First-principles data

Ga3In4Sb7 (space group R3m), R3m ordered phase, 29% dissimilar pairs by SCAN (remark: doubtful: it includes the strain energy of another functional's geometry) -> formation energy from the elements -0.1 eV per atom
LiAlTe2 (space group R-3m) by DFT (LDA) -> bulk modulus 43 GPa
CrMoO4 (space group Cmmm) by DFT-PBEsol -> magnetic moment 0.0 μ_B/atom
CrN (space group I4/mmm), under +1.5% shear between [110] and [001] by PET-OMat-S (machine-learned potential) -> energy relative to the unstrained structure 0.620 meV atom⁻¹, shearing stress 1.587 GPa
Fe5Ni2Pt3 (space group P4/mmm), at 5 GPa by DFT-PBEsol -> magnetic moment 1.6 μ_B/atom
CNTi2 (space group R-3m), under +4.5% shear between [0001] and [11-20] by GFN1-xTB (tight binding) -> energy relative to the unstrained structure 7.013 meV atom⁻¹, shearing stress 5.224 GPa
Y2AlN3 (space group P63mc) by DFT-PBEsol -> V/N 15 Å3/atom
Ruddlesden-Popper Sr2TiO4 (space group I4/mmm) by SevenNet-0 (machine-learned potential) (remark: without LO-TO splitting) -> highest phonon wavenumber at q = 0 (without LO–TO splitting) 543 cm^-1; vs expt.: highest zone-centre phonon = 578 cm⁻¹ (powder, Raman)